DFT results

At the DFT (r2SCAN) level, In₃As₂Sb (100) (space group I-4m2) (film 4.4 angstroms in thickness) shows an ionization energy of 5.04 eV. According to DFT-PBE, Pb₄SSeTe₂ (space group R3m) has a computed widest gap near the Fermi level of 0.345 eV and a computed gap between filled and empty levels of 0.345 eV. According to DFT (r2SCAN), Ba₂TiMnSb₄ (100) (space group I-4m2) (film 11.1 angstroms in thickness) (remark: doubtful) has a computed band gap of 0.00 eV. According to DFT-PBEsol, Hg on the In site (Hg_In) (site 2 of 3) in TlIn₃N₄ (space group P3m1) (1 out of 12) (remark: doubtful) has a net spin moment of the cell of 0.150 μB and a largest spin moment on one atom of 0.033 μB. According to DFT-PBE, CoCuAl (space group I4mm) has a lowest optical phonon at the zone centre (negative if imaginary) of 196.5 cm⁻¹. At the DFT (LDA) level, Br on the Te site (Br_Te) in maslovite (PtBiTe) (1 out of 8) (remark: doubtful: it includes the strain energy of another functional's geometry) shows a substitution energy of 0.22 eV. At the DFT-PBE level, orthorhombic Ca₂Sn shows a lattice constant a of 7.765 Å, a lattice constant b of 5.137 Å, a lattice constant c of 9.580 Å, a density of 3.456 g/cm³, a mean distance to the nearest neighbour of 3.218 Å and a shortest distance between two atoms of 3.155 Å. As measured, it has a = 7.975, b = 5.044 Å (experimental column, on the paper's own axes) and a density of 3.47 g/cm³ (single crystal, 273 K). At the PET-OMat-S (machine-learned potential) level, ZrMoW2Te8 (space group Pm) (remark: doubtful: it includes the strain energy of another functional's geometry) shows an energy of mixing from ZrMo3Te8 and ZrW3Te8 in the Pm structure of 0.774 meV/atom. According to rev-vdW-DF2, a neutral Ge-on-Se antisite (next to 3 Sb) in GeSb2Se2Te2 (space group R3m) (28-atom cell, from the pure elements) has a formation energy of 0.85 eV. According to DFT-PBEsol, ordered NiGe₀.₂₅Si₀.₇₅ (space group R3) has a density of states within about 0.4 eV of the Fermi level of 0.387 states/eV per atom. At the HSE06@PBE level, a neutral S vacancy (V_S) (site 2 of 4) in a sheet of W₂MoS₄Se₂ (27 atoms per supercell) (remark: doubtful) shows an ionization energy of 6.01 eV. At the DFT-PBE level, ZrHf₅C₆ (space group C2/m) shows a density of states within about 0.4 eV of the Fermi level of 0.149 states/eV per atom.